First-principles data

formula & space group & case & theory & remark & net spin moment [μ_B/atom] & experiment \\
\hline
L10 FeNi & - & - & HSE12s & - & 2.0 & FeNi (alloy, Fm-3m): saturation moment per atom = 1.64 μB (magnetic induction) \\
Au2Co3Mn2NNi & Fmm2 & (001) plane strained biaxially by -2.25%, remaining dimensions unchanged & r2SCAN+rVV10 & - & 1.4 & - \\
Fe4GaHf5 & P4/mmm & - & HISS & - & 0.1 & - \\
AgCoCuNi & Pmm2 & - & PBEsol & - & 0.5 & - \\
CCrHfN & Imma & - & r2SCAN & - & 0.7 & - \\
Co2FePd2 & I4mm & - & HSE06 & - & 1.5 & - \\
SeTeV & P3m1 & - & LDA & - & 0.1 & - \\
As2Cu3O8 & P-1 & - & r2SCAN & not the ground state & 0.2 & - \\
Au8Fe3 & C2/m & moments aligned ferromagnetically & mBEEF & - & 0.9 & - \\
Co4InPd5 & P4/mmm & - & r2SCAN & - & 1.0 & - \\
O2Pu2S & P-3m1 & +0.8% [0001] uniaxial strain & PBEsol & - & 2.0 & - \\
AlCo2Sn & I4/mmm & - & SCAN+rVV10 & - & 0.4 & - \\
Mo2IrO6 & P-3m1 & at 10 GPa & LDA & not the ground state & 0.4 & - \\
CoGe4La2Pt3 & P-4m2 & AFM stacking of FM (100) layers & PBEsol & - & 0.0 & - \\
CrF6Pt & P-1 & constrained to the CuPtF6 lattice & HISS & - & 0.2 & - \\
CdFe2Ti & P4/mmm & - & PBEsol & doubtful & 0.6 & - \\
FeAgO4 & I-4 & +1.6% biaxial strain in the (100) plane & PBEsol+SOC & - & 0.2 & - \\
CoPt2 & I41/amd & moments aligned ferromagnetically & PBEsol & - & 0.8 & - \\
MnSn2Te4 & C2/m & ↑↑ spin arrangement & N12-SX & - & 0.5 & - \\
BaMnO6Os & P312 & - & SCAN & - & 0.6 & - \\
BCo2 & I4/mcm & AFM stacking of FM (001) layers & N12 & - & 0.0 & BCo2 (Al2Cu type, I4/mcm): saturation moment per atom = 0.507 μB (bulk magnetic measurements) \\
Gd2Pd6In & P-3m1 & -0.75% uniaxial strain along [0001] & r2SCAN & - & 1.6 & - \\
Co2Ir3W & C2/m & -0.75% [001] uniaxial strain & PBEsol & doubtful & 0.4 & - \\
Fe4HfZr & P-3m1 & - & rev-vdW-DF2 & - & 1.0 & - \\